EAM (force field) predicts that L10 NiPd [No. 123] has a softest optical mode frequency at q = 0 (negative if unstable) of 167.2 cm-1.
PBE+D3 predicts that hexagonal InAlS3 [No. 194] (remark: doubtful) has a theoretical largest gap near EF of 1.102 eV and a theoretical E_gap (HOMO-LUMO) of 1.102 eV.
GGA-PBEsol gives the (100) surface of WMoSi4 [Cmmm] (9.0 Å film) (remark: doubtful: it includes the strain energy of another functional's geometry) a surface energy σ of 2.48 J m-2.
GGA-PBE predicts that the (11-20) surface of WTi3C4 [R-3m] (4.6 Å film) has an electronic density of states near the Fermi level (within about 0.2 eV) of 0.547 states/eV per atom.
GGA-PBE predicts that Cs2PtCl6 [Fm-3m] has a mean high-frequency relative permittivity of 2.933, a long-wavelength index of refraction (isotropic average) of 1.713 and a ne − no of 0.000. In the lab, Cs2PtCl6 (Fm-3m) shows a refractive index of 1.757 (cubic I1_1, at 589 nm).
PBE0+D3(BJ) gives the (10-10) surface plane of wurtzite indium monoarsenide (14.9 Å thick film) a theoretical smallest direct gap of 1.685 eV. Measurements on InAs (wurtzite, P63mc) find a band gap of 0.44 eV (nanostructure, 300 K, polarized photocurrent spectroscopy).
GGA-PBE predicts that the (110) surface of L10 AuCu [P4/mmm] (16.0 Å film) has a vacuum work function of 4.99 eV.
GGA-PBE predicts that the (100) surface plane of tetragonal In3P2Sb [No. 119] (6.5 Å thick film) (remark: doubtful: it includes the strain energy of another functional's geometry) has a surface energy σ of 0.52 J m-2.